Within r2SCAN+rVV10, AgZnAs (F-43m) is found to have an atomic volume of 19.1 Å³/atom.
Hf6Nb2Mn11 (P-6m2) was studied in r2SCAN meta-GGA, where its shear modulus G equals 76 GPa and its E equals 180 GPa.
Within DD-RSH-CAM with spin-orbit coupling, NaGaTe2 (I4/mcm) is found to have a theoretical band gap of 1.10 eV.
NaFe4Sb12 (P1) was studied in r2SCAN meta-GGA (remark: the magnetic order is undecided), where its largest atomic magnetic moment equals 2.72 Bohr magnetons, its saturation magnetization equals 0.03 T, its modulus of the electron spin polarization P(EF) equals 13 % and its energy change from FM to the most stable non-FM ordering equals -23 meV per magnetic atom. Experiment gives NaFe4Sb12 (Im-3) an ordered moment of 0.25 μB (for Fe).
Ca3HfO5 (P-1) was studied in r2SCAN meta-GGA, where its volumetric mass density equals 5.23 g/cm3, its energy above the convex hull of competing phases equals 55 meV atom⁻¹ and its cohesive energy equals 6.38 eV per atom.
Within r2SCAN meta-GGA, LiTi(CN2)2 (Pbcn) is found to have a largest atomic magnetic moment of 0.67 Bohr magnetons, a saturation magnetization of 0.14 T, a modulus of the electron spin polarization P(EF) of 100 % and an energy change from FM to the most stable non-FM ordering of 12 meV per magnetic atom.
Within r2SCAN meta-GGA, a (010)-oriented surface of Mn4SiB2 (Cmmm) is found to have a workfunction of 4.64 eV.
HgZnAs4 (P4_1) was studied in r2SCAN+rVV10, where its formation energy from the elements equals -0.06 eV per atom.
Within r2SCAN meta-GGA, Cu2ZrGeO6 (P-1) is found to have a largest atomic magnetic moment of 0.60 Bohr magnetons, a saturation magnetization of 0.00 T and an energy change from FM to the most stable non-FM ordering of -43 meV per magnetic atom.
AuVSe3 (P2/m) was studied in r2SCAN+rVV10, where its volumetric mass density equals 6.69 g/cm3, its energy above the convex hull of competing phases equals 49 meV atom⁻¹, its cohesive energy equals 3.87 eV per atom and its D(EF) equals 0.16 per eV per atom.
Within r2SCAN+rVV10, Sc3Se3S (Cm) is found to have an atomic volume of 21.8 Å³/atom.
Within r2SCAN meta-GGA, MgPtSn2 (R3m) is found to have an atomic volume of 24.3 Å³/atom.
A (10-10)-oriented surface of ZrMn2Be3 (P6/mmm) was studied in r2SCAN meta-GGA, where its surface energy σ equals 2.19 J/m^2.
Within r2SCAN meta-GGA, MgSc2ON2 (P2_1/m) is found to have a formation energy from the elements of -2.36 eV per atom.
Within r2SCAN meta-GGA, palladium aluminate (Imma) is found to have an atomic volume of 10.2 Å³/atom.
Within r2SCAN meta-GGA, Co3RhBi4 (P-3m1) is found to have a K0 of 87 GPa.
Within r2SCAN meta-GGA, Ti3Mo4C5 (R-3m) is found to have a shear modulus G of 144 GPa and an E of 369 GPa.
Within HSE06 hybrid DFT, CdAlSbSe (Pmn2_1) is found to have a theoretical smallest direct band-gap energy Eg,dir of 1.48 eV.
Sc2Si5Sb3 (R-3m) was studied in r2SCAN+rVV10, where its volumetric mass density equals 4.67 g/cm3, its energy above the convex hull of competing phases equals 321 meV atom⁻¹, its cohesive energy equals 4.22 eV per atom and its D(EF) equals 0.49 per eV per atom.
Within r2SCAN with spin-orbit coupling, self-consistent, TaFe7C (Cmmm) is found to have a magnetic anisotropy energy density K calculated self-consistently with r²SCAN of 1.26 MJ/m³ and a magnetocrystalline anisotropy energy (MAE) per magnetic atom from self-consistent r²SCAN calculations of 0.121 meV.
Within r2SCAN+U, ScTi3O6 (P-62m) is found to have a net magnetization of 0.00 μ_B/atom.
Within r2SCAN+U, Mg11Ni2Mn7Ge10O40 (R-3m) is found to have an energy change from FM to the most stable non-FM ordering of -34 meV per magnetic atom.
Within r2SCAN+D4, ZrIBr (R3m) (remark: the crystal is unstable) is found to have a ΔE_rxn for decomposition yielding solid iodine of 1.36 eV per I atom.
ScAlP2 (Pnma) was studied in r2SCAN+rVV10, where its formation energy from the elements equals -0.94 eV per atom.
Within HSE06 hybrid DFT, LiGaAl2As2Se2 (Pmc2_1) is found to have a theoretical band gap of 2.09 eV.
Within r2SCAN meta-GGA, BaSm2Mn2Sb4 (I-42d) is found to have a K0 of 43 GPa.
Within r2SCAN+rVV10, Zn3NiS5 (Cm) is found to have a volumetric mass density of 4.17 g/cm3, an energy above the convex hull of competing phases of 57 meV atom⁻¹, a cohesive energy of 3.56 eV per atom and a D(EF) of 0.05 per eV per atom.
Within r2SCAN meta-GGA, Y4MgFe (F-43m) is found to have a K0 of 44 GPa.
Within r2SCAN meta-GGA, a (210)-oriented surface of Pt2Al3Si (Cmc2_1) is found to have a surface energy σ of 1.42 J/m^2.
Within r2SCAN meta-GGA, CrVO4-type aluminium orthophosphate is found to have a volumetric mass density of 3.49 g/cm3, an energy above the convex hull of competing phases of 55 meV atom⁻¹ and a cohesive energy of 5.86 eV per atom. As measured, AlPO4 (phase not stated) has a density of 2.59 g/cm³ (288 to 298 K).
Within r2SCAN+rVV10, copper antimony diselenide (Pm) is found to have a net magnetization of 0.00 μ_B/atom.
Within r2SCAN meta-GGA, Li2IrTeSe5 (P2_1) is found to have a volumetric mass density of 5.79 g/cm3, an energy above the convex hull of competing phases of 67 meV atom⁻¹ and a cohesive energy of 3.36 eV per atom.